Simulation summary

Q: What does N12-SX give for a (110) slab of SrCaAg (I4mm) (film 10.7 angstroms in thickness)?
A: The mean density of states in a window of roughly ±0.2 eV centred on EF is 0.699 states/eV per atom.

Q: What does LDA give for a V_O^0 center in Zr3GaO (Cmcm) (30 atoms/cell)?
A: The mean density of states in a window of roughly ±0.4 eV centred on EF is 0.700 states/eV per atom.

Task: estimate the rVV10 result for a sheet of SnZrO3 (R-3) (1 layer).
Answer: calculated minimum direct energy gap 3.507 eV

Task: estimate the HSE12s result for a Ta_W center in Sc2W2C3 (P-1) (on 1 of 10 sublattice sites).
Answer: mean density of states in a window of roughly ±0.4 eV centred on EF 0.251 states/eV per atom

Task: estimate the SevenNet-0 (machine-learned potential) result for Si2AsNO (P2_1).
Answer: formation enthalpy -0.96 eV atom⁻¹

Task: estimate the PBEsol+DMFT result for the (10-10) surface of Fe2Ge (P-62m) (11.4 Å film).
Answer: largest long-lived d-shell local moment in the paramagnetic state 2.333 μ_B and largest unscreened (instantaneous) d-shell local moment 2.611 μ_B

Q: What does rev-vdW-DF2 give for orthorhombic GeS?
A: The calculated minimum direct energy gap is 1.152 eV.
Experimentally, it has a smallest direct gap of 1.7 eV (single crystal, 20 K, photoreflectance).

Task: estimate the r²SCAN result for a (001) slab of Ti5CN4 (I4/mmm) (film 10.6 angstroms in thickness).
Answer: vacuum work function 2.68 eV

Task: estimate the PBEsol result for VAu3 (P4/nmm).
Answer: mean density of states in a window of roughly ±0.2 eV centred on EF 0.723 states/eV per atom

Task: estimate the MACE-MPA-0 (machine-learned potential) result for Ca3Sn2PbHg3O6Cl6 (Cm).
Answer: G_Hill 15.70 GPa, E_Hill 41.54 GPa, highest Γ-point phonon frequency of the simulation cell 547.7 1/cm, ΔH_mix relative to CaPbHgO2Cl2 (Cm) and CaSnHgO2Cl2 (Cm) -3.381 meV atom⁻¹, VRH Poisson's ratio 0.323 and polycrystalline longitudinal sound velocity 3.308 km/s

Task: estimate the TM result for MnFeSe2F2 (Pm).
Answer: magnetization M 1.16 Bohr magnetons per atom

Q: What does BEEF-vdW give for ScPd5Si (P4/mmm)?
A: The mean density of states in a window of roughly ±0.4 eV centred on EF is 0.204 states/eV per atom.

Q: What does r2SCAN+SOC give for a (110) slab of MgCdSSe (P4/mmm) (film 10.9 angstroms in thickness) (remark: doubtful: it includes the strain energy of another functional's geometry)?
A: The surface formation energy is 0.30 J m⁻².

Task: estimate the HSE06 result for Au substituting for Pd (site 2 of 7) in Pt3Pd13 (Amm2) (1 in 26).
Answer: mean density of states in a window of roughly ±0.4 eV centred on EF 1.179 states/eV per atom

Task: estimate the HSE06 result for Ta substituting for Ca in Ca2Pd2Si (Fdd2) (1 in 12).
Answer: mean density of states in a window of roughly ±0.4 eV centred on EF 0.366 states/eV per atom

Q: What does PET-OMat-S+D3(BJ) (machine-learned potential) give for Ge3As2Sb (C2/m)?
A: The average volume per atom is 24.3 Å^3/atom.

Q: What does r2SCAN+D3(BJ)+SOC give for a N_C center (site 1 of 2) in Hf4C3O (Cmmm) (on 1 of 12 sublattice sites) (remark: doubtful: it includes the strain energy of another functional's geometry)?
A: The substitution energy is -1.42 eV.

Task: estimate the r²SCAN result for the (100) surface of Au8Ga3Sn2 (C2/m) (20.0 Å film).
Answer: mean density of states in a window of roughly ±0.2 eV centred on EF 0.355 states/eV per atom

Q: What does PBEsol give for an Au_Zr center in Ruddlesden-Popper Ba2ZrO4 (I4/mmm) (on 1 of 5 sublattice sites)?
A: The substitution energy is 10.86 eV.

Task: estimate the r²SCAN result for a V_Ti^0 center (14-fold site) in Ti3WCo2 (P4/mmm) (24-atom simulation cell, with respect to the elemental phases).
Answer: ΔEf 3.52 eV

Q: What does r²SCAN give for a film, in (10-10) orientation, of SnAs (~10 Å thick, outermost As replaced by P)?
A: The mean density of states in a window of roughly ±0.2 eV centred on EF is 0.393 states/eV per atom.

Q: What does MS0 give for a (100) slab of Ta2Pd (Fmmm) (film 12.7 angstroms in thickness) (remark: doubtful: it includes the strain energy of another functional's geometry)?
A: The surface formation energy is 2.72 J m⁻².

Q: What does r²SCAN give for a neutral Mg-on-Ge antisite in Mg2ScGe (P4/mmm) (32-atom cell)?
A: The mean density of states in a window of roughly ±0.4 eV centred on EF is 0.372 states/eV per atom.

Task: estimate the HSE06 result for a V_Au^0 center in Ti3AuC (Cmcm) (30-atom simulation cell, with respect to the elemental phases) (remark: doubtful: it includes the strain energy of another functional's geometry).
Answer: ΔEf 2.70 eV

Task: estimate the PBEsol result for a Zn_In center in TlSe-type InGaTe2 (with 12.5% zinc).
Answer: calculated E_gap (HOMO-LUMO) 0.000 eV

Task: estimate the LDA result for the (100) surface of Mn2Ga5 (P4/mbm) (4.3 Å film).
Answer: magnetization M 0.51 Bohr magnetons per atom

Task: estimate the SevenNet-0 (machine-learned potential) result for Al substituting for Ge in Fe2Co5Ge (Pbam) (1 in 4).
Answer: substitution energy -0.64 eV

Q: What does PBEsol give for Lu2ScCuO6 (P-1)?
A: The average volume per atom is 11.6 Å^3/atom.

Q: What does r²SCAN give for BaTl2Mo2O8 (R-3m)?
A: The calculated band gap is 3.89 eV.

Q: What does r2SCAN-L give for a sheet of CaSn2Br6 (C2/m) (3 layers) (remark: doubtful)?
A: The mh* (harmonic average over directions) is 1.544 m0.

Q: What does LDA give for a (0001) slab of ScPt2Zn2Ga2 (R-3m) (film 6.9 angstroms in thickness)?
A: The mean density of states in a window of roughly ±0.2 eV centred on EF is 0.517 states/eV per atom.

Task: estimate the PBEsol result for a film, in (11-20) orientation, of SrAlSiH (~8 Å thick).
Answer: a 4.796 angstrom, b-axis length 7.286 angstrom and z_max − z_min of the atomic positions 8.714 angstrom